Calculated properties

* lithium antimonate in C2/c: r²SCAN enthalpy of formation -1.8 eV atom⁻¹
* Al2Cd2Te5 in C2: r²SCAN theoretical density 5.04 g/cm³, formation energy with respect to competing phases 13 meV/atom, cohesive energy per atom 2.86 eV atom⁻¹
* PbFeO4B in Pnma: r²SCAN+U total magnetic moment per atom 0.0 μB/atom
* Fe2Ca3O5Br2 in I4mm: r²SCAN+rVV10 calculated E_g^dir 1.47 eV
* ScCd3CsS5 in R3m: r²SCAN calculated band gap 2.1 eV
* EuCaTe2 in Pnma: GGA-PBE theoretical density 5.42 g/cm³, formation energy with respect to competing phases 34 meV/atom, cohesive energy per atom 3.81 eV atom⁻¹, D(E_F) 0.16 per eV per atom
* ZnKAs in P63/mmc: GGA-PBE average volume per atom 27 Å³ per atom; vs measured: volume = 26.43 Å³/atom (diffraction)
* EuGd2TlN in P4/mmm: r²SCAN shear modulus of elasticity 55 GPa, modulus of elasticity 132 GPa
* KVSi2O6 in C2/c: r²SCAN+U theoretical density 3.52 g/cm³, formation energy with respect to competing phases 11 meV/atom
* PtPbF6 in R-3: DD-r²SCANH with spin-orbit coupling calculated band gap 5.5 eV
* CrScF5 in C2/m: GGA-PBEsol theoretical density 3.00 g/cm³
* cobalt antimony sulfide in P213, gap: own, wavelength: 589, thickness: 500: r²SCAN calculated offset of the absorption edge above E_g 0.20 eV, calculated Kane energy E_P of the lowest direct interband transition 0.14 eV, difference in optical absorption threshold between polarizations 0.00 eV, absorption coefficient at 589 nm 42.01 per μm, maximum theoretical power conversion efficiency (PCE) of a solar absorber layer 500 nm thick 22.9 %, refractive index at 589 nm 4.66
* AlSc2Si in Fm-3m: GGA-PBE average volume per atom 19 Å³ per atom
* TaAgLi2O4 in P2/c: r²SCAN theoretical density 7.04 g/cm³, formation energy with respect to competing phases 107 meV/atom, cohesive energy per atom 5.36 eV atom⁻¹
* ZnFeLiP2 in P-4m2: r²SCAN average volume per atom 17 Å³ per atom
* CoCrO5P in C2/c: r²SCAN+U calculated E_g^dir 2.70 eV
* silver arsenate in P-43n, temperature: 300, bands: hse06, doping: 20: r²SCAN's bands fitted to HSE06's (with spin-orbit coupling) HSE06+SOC band gap of the bands used (negative for band overlap) 1.30 eV
* AlMgTh in I4/mmm, spin polarization neglected: r²SCAN average volume per atom 25 Å³ per atom
* SrBa2F6 in P-62m: r²SCAN average volume per atom 17 Å³ per atom
* Au2Cs4O in C2/m: r²SCAN average volume per atom 38 Å³ per atom
* HgPbBaF6 in P-6: r²SCAN theoretical density 8.05 g/cm³, formation energy with respect to competing phases 34 meV/atom, cohesive energy per atom 3.93 eV atom⁻¹
* Mn3Ni3SbAs2 in Imm2: r²SCAN average volume per atom 15 Å³ per atom
* SrBe2P2 in I4/mmm: r²SCAN+rVV10 theoretical density 3.34 g/cm³, cohesive energy per atom 4.21 eV atom⁻¹
* K2Ni3F9 in P-3m1: r²SCAN+U maximum local moment m_max 1.60 Bohr magnetons, magnetisation μ_0M 0.32 T, absolute spin polarisation at the Fermi level 100 %, energy of the lowest non-ferromagnetic order relative to the ferromagnetic state 37 meV per magnetic atom